Computed values

PtAg (No. 194) by r2SCAN => average volume per atom 16.0 Å³ per atom
Hf<sub>3</sub>P (No. 82) by r2SCAN => average volume per atom 19.0 Å³ per atom
CsAu<sub>4</sub> (No. 194) by r2SCAN+rVV10 => average volume per atom 33.0 Å³ per atom
DyCuOSe (P4/nmm) by r2SCAN => average volume per atom 16.3 Å³ per atom
Ca2InN (Cmcm) by r2SCAN => average volume per atom 22.0 Å³ per atom; vs experiment: volume = 22.16 Å³/atom (diffraction)
AcPO<sub>4</sub> (No. 63) by r2SCAN => average volume per atom 15.2 Å³ per atom
NaTl<sub>2</sub>GaF<sub>6</sub> (No. 166) by r2SCAN => average volume per atom 15.4 Å³ per atom
LiRuCuSi (No. 166) by r2SCAN => average volume per atom 11.7 Å³ per atom
half-Heusler TaIrGe by r2SCAN+D4 => average volume per atom 17.8 Å³ per atom
Sr<sub>2</sub>Ca<sub>2</sub>Hg (No. 139) by r2SCAN => average volume per atom 40.8 Å³ per atom
Pb<sub>3</sub>TeI<sub>3</sub>Cl (No. 164) by vdW-DF3-opt2 => average volume per atom 37.8 Å³ per atom
PtOsO4 (Cmmm) by PBEsol => average volume per atom 10.8 Å³ per atom